HSE06 gives LiCe$_2$OsO$_6$ [P2$_1$/c, #14] a maximum atom-resolved spin moment of 0.930 μB.
LDA+U predicts that O'3-NaNiO2 [C2/m] (+1.5% biaxial strain in the (001) plane, other dimensions held) has a maximum atom-resolved spin moment of 1.094 μB. Measurements on unstrained NaNiO2 (monoclinic Jahn-Teller distorted layered structure, C2/m) find an ordered moment of 1 μB (powder, for Ni, neutron diffraction).
PBEsol predicts that Cu$_2$SnSiCl$_{12}$ [P$\bar{1}$, #2] has a maximum atom-resolved spin moment of 0.431 μB.
SCAN gives MoZrTi$_2$O$_8$ [P422, #89] a maximum atom-resolved spin moment of 1.675 μB.
LDA gives NbVBr$_6$ [P$\bar{3}$1m, #162] (on the lattice of NbVI6) a maximum atom-resolved spin moment of 1.912 μB.
optB88-vdW predicts that SnMnO$_4$ [P2$_1$/c, #14] has a maximum atom-resolved spin moment of 2.619 μB.
PBE0-1/3 gives NaTbS$_2$ [R$\bar{3}$m, #166] a maximum atom-resolved spin moment of 5.910 μB.
PBEsol gives Lu$_4$Sc$_2$RhO$_{12}$ [P1, #1] a maximum atom-resolved spin moment of 1.222 μB.
PBEsol gives Fe$_2$Co$_3$ [P3m1, #156] a maximum atom-resolved spin moment of 2.454 μB.
HSE06 gives NiRhF$_6$ [P312, #149] a maximum atom-resolved spin moment of 1.794 μB.
PBEsol predicts that MnH12TeO9 [R3] (at 3 GPa) has a maximum atom-resolved spin moment of 4.410 μB.
HSE06 predicts that HfFe2Al [Fm-3m] (+2% uniaxial strain along [110], other dimensions held) has a maximum atom-resolved spin moment of 0.747 μB.
HSE06 predicts that Ag2NiSnS4 [I-4] has a maximum atom-resolved spin moment of 1.408 μB.
SOGGA predicts that La$_2$ScFeO$_6$ [P$\bar{6}$m2, #187] has a maximum atom-resolved spin moment of 3.907 μB.
DD-r²SCANH gives rhombohedral FrCrTe2 [R-3m] a maximum atom-resolved spin moment of 3.498 μB.
SCAN+rVV10 predicts that CaMgCo2Si2 [P-3m1] (at 3 GPa) has a maximum atom-resolved spin moment of 0.639 μB.
HSE06+D3(BJ) predicts that V2SnPt2Se10 [Cm] has a maximum atom-resolved spin moment of 1.730 μB.
r2SCAN predicts that YTiF$_6$ [Fm$\bar{3}$m, #225] (-1% biaxial strain in the (110) plane) has a maximum atom-resolved spin moment of 0.900 μB.
vdW-DF gives MgCoPt$_2$B [P4/mmm, #123] (on the lattice of MgCoNi2B) a maximum atom-resolved spin moment of 0.000 μB.
r2SCAN predicts that EuAgTeF [P4/nmm, #129] has a maximum atom-resolved spin moment of 6.583 μB.
r²SCAN+SOC gives Nb$_2$RuIrO$_8$ [Imm2, #44] (+1.5% biaxial strain in the (001) plane) a maximum atom-resolved spin moment of 0.718 μB and a largest orbital moment magnitude on any atom of 0.040 μB.
HSE06 gives Ba$_3$Co$_2$O$_6$ [I4/mmm, #139] a maximum atom-resolved spin moment of 2.848 μB.
HSE06 gives Ca2NiN2 [I4/mmm] (+3.6% shear strain between [001] and [110]) a maximum atom-resolved spin moment of 1.248 μB, an energy relative to the unstrained structure of 2.264 meV atom⁻¹ and a shearing stress (τ) of 1.303 GPa.
r²SCAN+rVV10 predicts that Li$_2$RuBr$_6$ [R$\bar{3}$, #148] has a maximum atom-resolved spin moment of 1.430 μB.
B3LYP gives Mg$_5$Ni$_3$O$_8$ [R$\bar{3}$m, #166] (spins up-up-down) a maximum atom-resolved spin moment of 1.675 μB and a ΔE with respect to the FM-start solution of 8.367 meV per Ni atom.
HSEsol predicts that TiV$_2$NbO$_8$ [C222, #21] has a maximum atom-resolved spin moment of 1.464 μB.
r²SCAN-L gives ScCoC [P4$_2$/mmc, #131] (spins alternating (110) planes) (remark: doubtful) a maximum atom-resolved spin moment of 0.840 μB.
LDA predicts that Sr4CrFeO6 [C2/m] has a maximum atom-resolved spin moment of 3.298 μB.
r2SCAN gives Ca$_2$NiAsO$_6$ [I4/m, #87] a maximum atom-resolved spin moment of 1.300 μB.
MGGAC predicts that LiCoF$_4$ [Cmmm, #65] (remark: not the ground state) has a maximum atom-resolved spin moment of 3.309 μB. In experiments on LiCoF4 (P21/c), the ordered moment is 3.62 μB (for Co, at 2 K, by neutron diffraction, on a powder).
HSE06+D3(BJ) gives oxygen [P4$_1$2$_1$2, #92] a maximum atom-resolved spin moment of 0.835 μB.
HSE06 gives LiErS$_2$ [R$\bar{3}$m, #166] a maximum atom-resolved spin moment of 2.965 μB.